DFT results

## FeAl5 (space group P-62m), spins alternating (10-10) planes
PBEsol results
DOS within ~0.4 eV of E$_{F}$: 0.497 states/eV per atom
largest local spin magnetic moment μ$_{spin}$: 0.000 μB
energy relative to the ferromagnetically initialized state: -0.12 meV per Fe atom

## Fe$_{2}$Ru$_{9}$Cu (space group P4/mmm)
PBEsol results
net magnetic moment μ: 0.1 Bohr magnetons per atom

## B$_{2}$Al$_{4}$As$_{5}$P (space group P3m1)
LC-ωPBE results
average volume per atom: 19 Å^3/atom

## SnSiP$_{2}$ (space group I$\bar{4}$2d)
HSE06 results
formation enthalpy: 0.1 eV per atom

## HfIrFeB2 (space group I-4m2)
MACE-MPA-0 (machine-learned potential) results
elastic stiffness coefficient c$_{44}$: 121.0 GPa
Poisson's ratio (Voigt–Reuss–Hill average): 0.292
speed of sound (longitudinal, polycrystalline): 5.314 km s⁻¹
transverse elastic wave velocity in the polycrystal: 2.883 km s⁻¹
Debye characteristic temperature from elastic data: 427.3 K

## TaCu$_{3}$ (space group Pmmn)
MACE-MPA-0 (machine-learned potential) results
formation enthalpy: 0.1 eV per atom

## ZrAgZn$_{2}$ (space group Fm$\bar{3}$m)
HSE06 results
calculated band gap: 0.0 eV

## Sr$_{2}$Zn$_{3}$Al$_{5}$ (space group P$\bar{4}$m2), biaxially strained by -1.5% in the (110) plane
PET-OMAD-S (machine-learned potential) results
average volume per atom: 20 Å^3/atom

## Pb$_{3}$Be$_{3}$S$_{2}$Se$_{4}$ (space group Cm)
PBEsol results
strong-absorption onset (α = 10 μm⁻¹): 1.824 eV
589 nm reflectivity: 33.51 %
refractive index at 589 nm: 3.626
extinction coefficient at 589 nm: 0.644
refractive index at 193 nm: 1.646
extinction coefficient at 193 nm: 2.071

## AgPbSeF (space group P4/nmm), -2% biaxial strain in the (001) plane
r2SCAN results
average volume per atom: 20 Å^3/atom

## RuMo$_{5}$Cu$_{2}$ (space group P$\bar{6}$m2)
PET-OMat-S (machine-learned potential) results
lowest zone-centre optic mode frequency (negative when imaginary): -48.03 cm^-1

## Bi$_{3}$SbS$_{3}$ (space group P2$_{1}$/m), biaxially strained by -1% in the (100) plane
PBEsol results
average volume per atom: 29 Å^3/atom

## CCl$_{3}$F$_{3}$Si (space group C2/m)
rVV10 results
average volume per atom: 20 Å^3/atom
experimental value: volume 21.24 Å³/atom (diffraction)

## C$_{3}$H$_{6}$N$_{8}$ (space group P$\bar{1}$), at 1.5 GPa
r²SCAN+D3(BJ) results
unit-cell parameter a: 6.033 Å
length of lattice vector b: 6.866 Å
cell length c: 7.791 Å
mass density: 1.915 g/cc
⟨d$_{NN}$⟩: 1.165 Å
d$_{min}$(C–first shell): 1.305 Å

## Cu$_{3}$AsS$_{4}$ (space group P$\bar{4}$3m), biaxially strained by -1% in the (111) plane
BEEF-vdW results
DOS within ~0.2 eV of E$_{F}$: 0.396 states/eV per atom
total energy per atom referenced to zero strain: 1.527 meV per atom
average in-plane stress (tensile positive): -1.236 GPa

## ZrFe2Pd9 (space group P4/mmm)
PET-OMat-S (machine-learned potential) results
elastic stiffness coefficient c$_{44}$: 96.54 GPa
Poisson's ratio (Voigt–Reuss–Hill average): 0.309
speed of sound (longitudinal, polycrystalline): 4.918 km s⁻¹
transverse elastic wave velocity in the polycrystal: 2.583 km s⁻¹
Debye characteristic temperature from elastic data: 346.9 K

## HfTa$_{4}$C$_{4}$P (space group I4/mmm)
SCAN+rVV10 results
remark: doubtful: it includes the strain energy of another functional's geometry
formation enthalpy: -0.5 eV per atom

## MgAl2SiO6 (space group R-3)
MACE-MPA-0 (machine-learned potential) results
lowest zone-centre optic mode frequency (negative when imaginary): 231.7 cm^-1

## Zn3Pb5S8 (space group Pm)
mBJ results
electron effective mass: 0.54 m_e

## Hf$_{3}$Zr$_{2}$TaN$_{6}$ (space group P3m1)
SOGGA11 results
formation enthalpy: -1.7 eV per atom

## thortveitite (Sc$_{2}$Si$_{2}$O$_{7}$) (space group C2/m)
r2SCAN results
calculated band gap: 4.9 eV

## Sn3STe2 (space group Cm)
HISS results
average volume per atom: 30 Å^3/atom

## Np (space group P4/nmm), biaxially strained by +3.6% in the (001) plane
SOGGA11 results
DOS within ~0.2 eV of E$_{F}$: 2.544 states/eV per atom
mean carrier speed at the Fermi energy: 1.781 10⁵ m/s
total energy per atom referenced to zero strain: 58.83 meV per atom
average in-plane stress (tensile positive): 12.78 GPa

## Hf$_{2}$TiSi$_{2}$ (space group C2/m)
HSE06 results
average volume per atom: 17 Å^3/atom